Computed values

## hexagonal GaTe (space group P63/mmc), Co substituting for Te, 1 in 16
B3LYP results
calculated widest gap near the Fermi level: 0.587 eV
calculated gap between filled and empty levels: 0.587 eV
net spin moment of the cell: 1 μB
largest spin moment on one atom: 1.873 μB
experiment: GaTe (P63/mmc): smallest direct gap = 1.45 eV (film, optical transmission)

## Hg2Zn2S3Te (space group Pm), bromine-for-tellurium substitution (BrTe) (next to 3 Hg and 1 Zn), substituted fraction x = 1/4
DFT-r2SCAN results
substitution energy: -0.47 eV

## AlIn3Ga6P10 (space group P1)
DFT-r2SCAN results
remark: doubtful
mean electron mass: 0.35 m_e

## KCd2F5 (space group Immm), (100) slab, slab thickness = 8.7 Å
DFT-HSE06 results
surface energy: 0.47 J/m2

## LaYZn4Ga4 (space group Cmmm)
DFT-r2SCAN results
mean distance from La to its 16 nearest neighbours: 3.298 Å

## cesium hexachloroosmate(IV) (space group Fm-3m)
DFT-r2SCAN results
energy of formation: -1.46 eV/atom

## Rb2Cd2SSe2 (space group C2/m)
DD-RSH-CAM results
calculated widest gap near the Fermi level: 3.005 eV
calculated gap between filled and empty levels: 3.005 eV

## Ga2SnBi2 (space group I4/mmm), (101) slab, slab thickness = 7.5 Å
PBEsol+D3 results
remark: doubtful
density of states within about 0.2 eV of the Fermi level: 0.457 states/eV per atom